{"formula": "CaNiO2", "sg": "#123", "xc": "rMS-RPBEl", "volume per atom [A^3/atom]": 11.8}
{"formula": "SnPb2Se3", "sg": "#164", "xc": "MACE-MPA-0 (machine-learned potential)", "volume per atom [A^3/atom]": 29.4}
{"formula": "ordered Mg0.25Hg0.75Te", "sg": "#160", "xc": "PET-OMAD-S (machine-learned potential)", "volume per atom [A^3/atom]": 34.3}
{"formula": "ferroelectric perovskite cadmium metatitanate", "sg": "#33", "case": "(010) plane strained biaxially by -2.25%", "xc": "PET-OMat-S (machine-learned potential)", "volume per atom [A^3/atom]": 11.2, "observed": "unstrained CdTiO3 (Pna21): volume 11.03 Å³/atom (diffraction)"}